Q: What does DFT-PBE give for rhombohedral TiSi₄C₅ (#160) (-2.4% isotropic strain within the (112̄0) plane)?
A: The volume is 11 Å³/atom.

Q: What does PET-OMat-S+D3(BJ) (machine-learned potential) give for rhombohedral Ba₂LaRuO₆ (#148) (under 5 GPa)?
A: The volume is 15 Å³/atom.
In experiments on Ba2LaRuO6 (P-1) at ambient pressure, the volume is 15.59 Å³/atom (diffraction).

Task: estimate the DFT-PBE result for rhombohedral NiMn₂SnO₆ (#146).
Answer: volume 11 Å³/atom

Q: What does DFT-PBEsol give for rhombohedral Bi₂RuFeO₆ (#146)?
A: The volume is 12 Å³/atom.

Task: estimate the DFT-r2SCAN result for 3R-CuInO₂ (+1.6% isotropic strain within the (112̄0) plane).
Answer: volume 14 Å³/atom
When unstrained CuInO2 (R-3m) is measured, the volume is 13.60 Å³/atom (diffraction).

Task: estimate the PET-OMat-S (machine-learned potential) result for orthorhombic SnGe₇ (#25) (+0.8% isotropic strain within the (001) plane).
Answer: volume 26 Å³/atom

Task: estimate the DFT-r2SCAN result for GeSiO4 (C2) (+1.5% uniaxial strain along [001]).
Answer: volume 17 Å³/atom

Task: estimate the rev-vdW-DF2 result for trigonal Sn₂S₃Se (#156).
Answer: volume 24 Å³/atom

Task: estimate the MACE-MPA-0 (machine-learned potential) result for CoGe (Pnma).
Answer: volume 13 Å³/atom

Q: What does WC give for orthorhombic Lu₂In₃Sn₃ (#25)?
A: The volume is 24 Å³/atom.

Task: estimate the DFT-PBE result for Al3NO3 (R-3m).
Answer: volume 9 Å³/atom

Q: What does SevenNet-l3i5 (machine-learned potential) give for Sr2AlTaO6 (P4/mmm) (+1% biaxial strain in the (001) plane)?
A: The volume is 13 Å³/atom.